Computed values

monoclinic ScIn2BN4 (C2/m, No. 12) | LDA (remark: doubtful: it includes the strain energy of another functional's geometry) | formation enthalpy -0.20 eV/atom
monoclinic vanadium platinum selenide (VPt2Se6) (C2/m, No. 12), -1.5% isotropic strain within the (001) plane | PBE+D3(BJ) | a-axis length 18.77 Å | length of lattice vector b 3.603 Å | unit-cell parameter c 5.257 Å | density 8.546 g cm⁻³ | avg. NN distance rNN 2.506 Å | min. Pt–1NN distance 2.503 Å
Cd2HgS2Se (Imm2) | PBEsol | softest optical mode frequency at q = 0 (negative if unstable) 29.15 cm^-1
orthorhombic Zn5SSe3Te (Imm2, No. 44), +0.8% isotropic strain within the (001) plane | r²SCAN | theoretical electronic band gap 1.48 eV
monoclinic Pt2Pd2GeSi3 (Pm, No. 6), +1% isotropic strain within the (001) plane | r²SCAN | DOS near EF (about ±0.2 eV) 0.256 states/eV per atom
cubic SrTiO3 (Pm-3m, No. 221), under uniaxial strain of +2.4% in the [111] direction | LDA | strain-induced change in total energy 5.732 meV per atom | σ (uniaxial, tension positive) 6.838 GPa
trigonal gallium aluminum phosphide (GaAl2P3) (P3m1, No. 156), constrained to the GaAl2As3 lattice | SevenNet-0+D3(BJ) (machine-learned potential) | softest optical mode frequency at q = 0 (negative if unstable) 91.63 cm^-1
half-Heusler IrMnSb, under uniaxial strain of +2.4% in the [001] direction | PBE | DOS near EF (about ±0.2 eV) 0.435 states/eV per atom | average vF 4.254 10⁵ m/s | spin polarization ratio near the Fermi energy 66.36 % | largest atomic spin magnetic moment 3.157 μB
tetragonal Sn2GeSi (P-4m2, No. 115), -1.5% isotropic strain within the (001) plane | r2SCAN+rVV10 | softest optical mode frequency at q = 0 (negative if unstable) 58.86 cm^-1
monoclinic hafnium titanium niobium nitride (Hf2Ti2NbN5) (Cm, No. 8), under uniaxial strain of +1% in the [001] direction | MACE-MPA-0 (machine-learned potential) | strain-induced change in total energy 1.113 meV per atom | σ (uniaxial, tension positive) 3.293 GPa
trigonal chromium manganese phosphide (CrMnP2) (P-3m1, No. 164) | AM05 | net magnetization 0.33 Bohr magnetons per atom
LiPbAs (P42/mmc) | PBE | C33 38.15 GPa | C44 5.02 GPa
cubic barium zirconium titanium oxide (Ba2ZrTiO6) (Fm-3m, No. 225) | rev-vdW-DF2 | average electron effective mass 0.58 mₑ
trigonal Se (P3121) | LAK | mean atomic volume 31.4 Å^3/atom; vs expt.: volume 26.10 Å³/atom (diffraction)
rhombohedral intermetallic CoCu (R-3m, No. 166), under an applied pressure of 10 GPa | MACE-MPA-0 (machine-learned potential) | enthalpy relative to the Cmmm phase -58.72 meV per atom
RbScRu2O6 (I-42m), on the lattice of KScRu2O6 | r²SCAN | DOS near EF (about ±0.2 eV) 0.523 states/eV per atom
trigonal Ti4S3SeTe4 (P3m1, No. 156) | rev-vdW-DF2 | mean atomic volume 23.7 Å^3/atom
hexagonal manganese iron antimonide (MnFeSb) (P-62m, No. 189), constrained to the MnFeAs lattice | LDA | net magnetization 1.37 Bohr magnetons per atom
trigonal TiSi3C4 (P3m1, No. 156) | PBE (remark: doubtful: it includes the strain energy of another functional's geometry) | formation enthalpy -0.15 eV/atom
tetragonal tantalum phosphide (TaP) (I4_1md, No. 109) | LDA | a-axis length 3.297 Å | unit-cell parameter c 11.24 Å | density 11.52 g cm⁻³ | avg. NN distance rNN 2.501 Å; vs expt.: a = 3.319, c = 11.341 Å (NbAs type), density 10.9 g/cm³ (NbAs type)
cubic Hf3GeO8 (P-43m, No. 215), -2% isotropic strain within the (111) plane | SevenNet-l3i5 (machine-learned potential) | mean atomic volume 10.7 Å^3/atom
trigonal CSi2 (P3m1, No. 156) | PET-OMat-S (machine-learned potential) | mean atomic volume 12.5 Å^3/atom
cubic intermetallic Ta3Sn (Pm-3n, No. 223) | vdW-DF-C09 | theoretical electronic band gap 0.00 eV; vs expt.: band gap 0 eV (A15, a metal, no gap)
trigonal hafnium zirconium niobium nitride (HfZrNbN3) (P3m1, No. 156) | PBE | a-axis length 3.199 Å | unit-cell parameter c 15.60 Å | density 9.722 g cm⁻³ | avg. NN distance rNN 2.242 Å
tetragonal lead aluminum titanium oxide (PbAl2TiO6) (I-42m, No. 121), under an applied pressure of 20 GPa | AM05 | theoretical electronic band gap 0.67 eV
cubic intermetallic Fe7W (Im-3m, No. 229) | PBE | net magnetization 1.71 Bohr magnetons per atom
calcite-type GaBO3 (R-3c, No. 167), +2% isotropic strain within the (10-10) plane | r²SCAN | average electron effective mass 0.54 mₑ
tetragonal lanthanum yttrium aluminum oxide (LaYAl2O6) (I-42m, No. 121), +1.6% isotropic strain within the (001) plane | MACE-MPA-0 (machine-learned potential) | strain-induced change in total energy 5.308 meV per atom | ⟨σ∥⟩ (tension positive) 4.782 GPa
monoclinic InGaNAs (Pm, No. 6) | MACE-MPA-0 (machine-learned potential) | arithmetic mean of the Voigt and Reuss shear moduli 27.77 GPa | polycrystalline Young's modulus (Hill) 74.21 GPa | Voigt-Reuss-Hill Poisson ratio ν_VRH 0.336 | estimated Vickers hardness (empirical correlation) 4.193 GPa | longitudinal sound velocity vl (polycrystalline) 4.391 km s⁻¹ | polycrystalline transverse sound velocity 2.182 km s⁻¹
trigonal HfMoCN (P3m1, No. 156), +3% biaxial (0001) strain at constant perpendicular cell length | PBE | DOS near EF (about ±0.2 eV) 0.456 states/eV per atom | average vF 3.699 10⁵ m/s
tetragonal ZnGe2O3 (P4/nmm, No. 129) | rev-vdW-DF2 | density 4.829 g cm⁻³ | avg. NN distance rNN 2.065 Å | a-axis length 3.761 Å | unit-cell parameter c 12.57 Å | ⟨d⟩ from the Ge site to its 4 NNs 2.114 Å
CeSi (Pnma), -1% uniaxial strain along [010] | PBE | DOS near EF (about ±0.2 eV) 2.851 states/eV per atom | spin polarization ratio near the Fermi energy 53.83 % | largest atomic spin magnetic moment 0.655 μB | strain-induced change in total energy 0.691 meV per atom | σ (uniaxial, tension positive) -0.968 GPa